Calculated properties

## WMoSe4, sheet
HSE06@PBE results
computed band gap: 2.02 eV

## cubic ZnSe
GW (G₀W₀@PBE) results
computed band gap: 2.36 eV
experiment: band gap 2.67 eV (cubic, 300 K)

## LuFe6Ge3Si3 (space group P-6m2), +0.8% uniaxial strain along [0001]
DFT (PBEsol) results
computed band gap: 0.00 eV

## SiS₂ (space group Pa3̄)
DFT (PBE) results
computed band gap: 0.00 eV

## perovskite CsCdF₃
GLLB-SC results
computed band gap: 6.39 eV

## SnSSe (space group Cc)
GW (G₀W₀@PBE) results
computed band gap: 2.01 eV
experiment: SnSSe (alloy, P-3m1): band gap 1.59 eV (nanostructure, diffuse reflectance)

## ordered ZnS₀.₈₇₅Se₀.₁₂₅ (space group P3m1), at 5 GPa
HSE06@PBE results
computed band gap: 3.00 eV

## Cd₃SeTe₂ (space group Imm2), on the lattice of Hg3SeTe2
HSE03 results
computed band gap: 1.03 eV

## TaVNb₂O₁₀ (space group Cm), at 10 GPa
HSE06 hybrid DFT results
computed band gap: 2.78 eV

## LaYAl₂O₆ (space group P4/mmm)
DFT-LDA results
computed band gap: 2.91 eV

## In₂Al₂As₂SbP (space group Pm), -2% biaxial strain in the (100) plane
r2SCAN meta-GGA results
computed band gap: 0.70 eV

## CdIn2Se2Te2 (space group C2), -1.5% uniaxial strain along [100]
DFT-LDA results
computed band gap: 0.49 eV